DFT results

Within r²SCAN, BiNbO₄ (P2/c) is found to have a cell volume per atom of 13.2 Å3/atom. Experiment gives BiNbO4 (P-1) a volume of 13.55 Å³/atom (diffraction). Within HSE, Sc₂Ti₂BiSb (I4mm) is found to have a cell volume per atom of 21.3 Å3/atom. La₂YCuO₆ (P2/m) was studied in r²SCAN, where its cell volume per atom equals 14.1 Å3/atom. Rb2PdS2 (Immm) (+0.5% uniaxial strain along [100]) was studied in PET-MAD-S 1.6 (machine-learned potential), where its cell volume per atom equals 26.4 Å3/atom. Within GGA-PBEsol, LaScPt2Ga2 (P-3m1) is found to have a cell volume per atom of 19.4 Å3/atom. Hf₂S (P6₃/mmc) (under biaxial strain of +2.4% in the (10-10) plane) was studied in mBEEF, where its cell volume per atom equals 19.4 Å3/atom. CrB-type YGe (under biaxial strain of +1.6% in the (001) plane) was studied in vdW-DF3-opt1, where its cell volume per atom equals 22.6 Å3/atom. Within HSE, NbVF6 (I4/mmm) (-0.5% uniaxial strain along [110]) is found to have a cell volume per atom of 16.5 Å3/atom. Within LDA, Ca₂MgN₂ (C2/m) (under biaxial strain of +0.5% in the (001) plane) is found to have a cell volume per atom of 16.7 Å3/atom. Cd₂SeTe (P3m1) was studied in r²SCAN+D3(BJ), where its cell volume per atom equals 31.5 Å3/atom. Within GGA-PBEsol, CdHgZn₂Se₄ (R3m) is found to have a cell volume per atom of 25.3 Å3/atom. Within HISS, In₅N₂PAs₂ (R3m) (under biaxial strain of +0.8% in the (0001) plane) is found to have a cell volume per atom of 22.0 Å3/atom. Pb₄SnSe₂Te₃ (R3m) was studied in HSE, where its cell volume per atom equals 32.0 Å3/atom. Within r²SCAN, Mg2ZnN2 (I4/mmm) is found to have a cell volume per atom of 11.8 Å3/atom. Within r²SCAN+D4, CdBiO₂Cl (P2₁/m) is found to have a cell volume per atom of 18.7 Å3/atom. As measured, it has a volume of 18.65 Å³/atom (293 K, diffraction). Within LDA, CsBaSb (P4/nmm) is found to have a cell volume per atom of 47.4 Å3/atom. Within r²SCAN+D3(BJ), CdPbSeTe (P3m1) (at 4.5 GPa) is found to have a cell volume per atom of 29.7 Å3/atom. Within r²SCAN+rVV10, Pb₂Sn₂S₃Se (R-3m) (uniaxial strain ε = -4.5% along [0001]) is found to have a cell volume per atom of 25.5 Å3/atom. Within GFN1-xTB (tight binding), In₆P₄SbAs (Cm) (under biaxial strain of +3% in the (010) plane) is found to have a cell volume per atom of 28.8 Å3/atom. Within PET-OMat-S (machine-learned potential), CuGaSe₂ (P3m1) is found to have a cell volume per atom of 22.9 Å3/atom. When CuGaSe2 (I-42d) is measured, the volume is 21.76 Å³/atom (293 K, diffraction). Within LDA, WHfNbO₆ (P312) is found to have a cell volume per atom of 11.2 Å3/atom. Within r²SCAN, Y₃SbBi₂ (P-3m1) is found to have a cell volume per atom of 31.0 Å3/atom. Within SevenNet-l3i5 (machine-learned potential), MgZn₄Se₂Te₃ (I-4m2) (uniaxial strain ε = -2.4% along [001]) is found to have a cell volume per atom of 27.8 Å3/atom. Within GGA-PBEsol, Ge5STe4 (R-3m) is found to have a cell volume per atom of 24.3 Å3/atom. Cd₂OSe (P3m1) (pressurized to 1 GPa) was studied in r²SCAN, where its cell volume per atom equals 21.6 Å3/atom. Hf4InGeN2 (P-6m2) was studied in r²SCAN, where its cell volume per atom equals 16.0 Å3/atom. Within GGA-PBEsol, Pb₄SSe₂Te (R3m) is found to have a cell volume per atom of 28.9 Å3/atom. Within HSE, WRu₃ (P4/mmm) is found to have a cell volume per atom of 13.9 Å3/atom. Within SCAN+rVV10, MoP₂ (C2/m) is found to have a cell volume per atom of 14.4 Å3/atom. In₂SbAs (P4/mmm) was studied in r²SCAN, where its cell volume per atom equals 25.7 Å3/atom. InAlPSb (Pm) was studied in GGA-PBEsol, where its cell volume per atom equals 26.9 Å3/atom. Ti2Te (P63/mmc) was studied in LDA, where its cell volume per atom equals 19.0 Å3/atom.